MnBi2Te4, two-dimensional crystal by SCAN -> largest atomic spin magnetic moment 4.326 μ_B
WHfS3Se (P3m1) by DFT-LDA -> V/N 19.2 Å^3/atom
ScZn2Te3F (P-6m2) by optB88-vdW -> V/N 22.1 Å^3/atom
CsPbBrCl2 perovskite (P4/mmm) by r2SCAN meta-GGA -> computed lowest direct bandgap 2.014 eV; vs expt.: CsPbBrCl2 (alloy, Pnma): band gap 2.88 eV